crystal  symmetry  system  experimental value  theory  remark  result
MoZr₃Nb₂N₆  P6̄m2, hexagonal  same cell size and shape as HfZr₃Nb₂N₆  -  hybrid DFT (HSE06)  -  calculated band gap 0.00 eV
Heusler YPd₂Sn  -  -  volume = 18.81 Å³/atom (diffraction)  MACE-MPA-0 (machine-learned potential)  -  volume 19.8 Å³ per atom
MgCd₃F₈  Immm, orthorhombic  -  -  DFT (PBEsol)  -  highest zone-centre vibration of the computed cell 472.5 cm⁻¹; energy of mixing from MgF2 and CdF2 in the P42/mnm structure 15.75 meV/atom
CaLaPtCu  P3m1, trigonal  -  -  optPBE-vdW  -  density of states within about 0.2 eV of the Fermi level 0.640 states/eV per atom; mean Fermi velocity 3.546 10⁵ m/s
V₆PtMg  Pm3̄, cubic  -  -  PBEsol+DMFT  -  largest lasting moment of a d shell in the paramagnet 0.351 μB; largest instantaneous moment of a d shell 1.963 μB; mass enhancement of the quasiparticles 1.375
CuSc4C2S  P-6m2  -  -  PET-OMat-S (machine-learned potential)  -  elastic constant C44 36.07 GPa; Poisson's ratio (Hill average) 0.284; longitudinal speed of sound in a polycrystal 6.403 km/s; transverse speed of sound in a polycrystal 3.514 km/s; elastic Debye temperature 465.6 K
TaRh₂B₄  Immm, orthorhombic  uniaxial strain ε = -0.75% along [001]  -  HISS  -  volume 9.2 Å³ per atom
Rb2CaCl2I2  I4/mmm  -  -  LMBJ  -  electron effective mass 1.07 electron masses
CsRb₃Na₂P₂  P3m1, trigonal  -  -  DFT (r2SCAN)  -  electron effective mass 0.18 electron masses
Heusler LiPd2Ge  Fm-3m  -  -  DFT (PBEsol)  without LO-TO splitting  highest zone-center phonon 407 cm⁻¹
BiSbTi₄O₁₁  Cm, monoclinic  -  -  mBJ  -  calculated band gap 2.66 eV
Sc₃PtGa₂Al₃  P6̄2m, hexagonal  -  -  DFT (PBEsol)  -  phonon-limited resistivity at 300 K 29.5 μΩ cm
PNO₂Br₆  C2/m, monoclinic  -  -  rVV10  -  mean distance from the Br site to its first shell of neighbours 2.436 Å
ScWN₃  Pm, monoclinic  -  -  PET-MAD-S 1.6 (machine-learned potential)  -  volume 13.8 Å³ per atom
ZrAuAl  F4̄3m, cubic  -  -  PET-OMat-S (machine-learned potential)  -  formation energy -0.58 eV per atom
TiTaMo₂Ge₂  P4mm, tetragonal  -  -  hybrid DFT (HSE06)  -  calculated band gap 0.00 eV
CaLa₂Ru  R3̄m, rhombohedral  -  -  DFT (r2SCAN)  -  formation energy -0.16 eV per atom
2H-ScCuO₂  -  uniaxial strain ε = +2% along [0001]  unstrained ScCuO2 (P63/mmc): volume = 12.74 Å³/atom (290 K, diffraction)  rigid-ion Morse (force field)  -  volume 12.9 Å³ per atom
Ta2O5  C2/m  at 9 GPa  -  DFT (PBEsol)  without LO-TO splitting  highest zone-center phonon 1015 cm⁻¹
K₂CdSnS₄  I4̄2m, tetragonal  at 4.5 GPa  K2CdSnS4 (monoclinic) at ambient pressure: band gap = 2.2 eV  DSH  -  calculated band gap 4.07 eV
CoPt₅Fe₂  I4/mmm, tetragonal  -  -  DFT (PBEsol)  -  density of states within about 0.2 eV of the Fermi level 0.815 states/eV per atom; spin polarisation near the Fermi level -38.67 %; shear modulus (Hill average) 111.5 GPa; Young's modulus (Hill average) 291.1 GPa; elastic constant C11 438.1 GPa; elastic constant C12 127.2 GPa
Cu2ZnSnS4  I-42m  +3% uniaxial strain along [100]  -  r2SCAN0  -  calculated band gap 1.94 eV
MgScGe₂  P4/mmm, tetragonal  -  -  MACE-MPA-0 (machine-learned potential)  -  formation energy -0.44 eV per atom
B₂NP  I4̄2d, tetragonal  uniaxial strain ε = +2% along [100]  -  DFT (r2SCAN)  without LO-TO splitting  highest zone-center phonon 920 cm⁻¹
Rb₂CaSnO₄  P2/m, monoclinic  -  -  DFT (PBEsol)  -  static dielectric constant 13.4
CsCoO₂  P4/nmm, tetragonal  -  -  LDA+U  not the ground state; doubtful: it relaxed to a cell whose proportions differ from the given one's by over 8%  magnetic moment 1.00 μB per atom
PbCdSn₂Se₄  P2/m, monoclinic  -  -  DFT (r2SCAN)  -  shortest distance from Sn to its first shell of neighbours 2.959 Å; longest distance from Sn to its first shell of neighbours 3.060 Å
LiMgH₃  R3c, rhombohedral  +2.25% [112̄0]/[11̄00] shear strain  -  r2SCAN+D3(BJ)  -  calculated smallest direct gap 5.033 eV
AlTe (aluminum monotelluride)  P6₃/mmc, hexagonal  -  -  rev-vdW-DF2  -  formation energy -0.23 eV per atom
CuAgIn₂Se₂Te₂  P1, triclinic  +1.5% [010]/[100] shear strain  -  DFT (PBEsol)  -  calculated band gap 0.00 eV
Nb₂Ir₃  Immm, orthorhombic  -  -  hybrid DFT (HSE06)  -  calculated band gap 0.00 eV
InAl₇N₈  P3m1, trigonal  -  -  PET-OMAD-S (machine-learned potential)  -  mean lattice thermal conductivity at 300 K 97.33 W/(m K); lattice thermal conductivity across the c axis at 300 K 133.0 W/(m K); lattice thermal conductivity along the c axis at 300 K 26.03 W/(m K); mean lattice thermal conductivity at 300 K with a single isotope of each element 97.58 W/(m K)